Calculated properties

In experiments on CdF2 (Fm-3m), the volume is 13.03 Å³/atom (diffraction).
Q: What does r2SCAN give for cadmium fluoride [P42/mnm]?
A: The volume is 15.3 Å³/atom.

Task: estimate the MACE-MPA-0 (machine-learned potential) result for FeCu2Al4 [I4/mmm].
Answer: bulk modulus 125 GPa

In the lab, bulk LiI (NaCl structure, Fm-3m) shows a band gap of 6.1 eV.
Task: estimate the sX-LDA result for a (110) slab of rock salt lithium iodide (6.3 Å film).
Answer: theoretical smallest direct gap 3.643 eV

Task: estimate the LDA result for CdZn6O7 [C2] (remark: doubtful: it includes the strain energy of another functional's geometry).
Answer: formation energy -1.63 eV/atom

Q: What does DD-r²SCANH give for MnCl2Br2 [P-1]?
A: The theoretical widest gap near the Fermi level is 1.141 eV, the theoretical gap between filled and empty levels is 1.141 eV and the largest spin moment on one atom is 3.332 μB.

Q: What does PBEsol give for Fr2N2Br [C2/m]?
A: The formation energy is -0.80 eV/atom.

Measurements on ScCuO2 (R-3m) find a = 3.22, c = 17.099 Å (delafossite).
Task: estimate the HSE06 result for delafossite ScCuO2 [R-3m].
Answer: lattice constant a 3.223 Å and lattice constant c 17.05 Å

Task: estimate the PBEsol result for a neutral H interstitial in VPt14Ni [P4/mmm] (32-atom cell) (remark: doubtful: this method may have relaxed the cell to another structure than the given one).
Answer: net spin moment of the cell 1.326 μB and largest spin moment on one atom 0.550 μB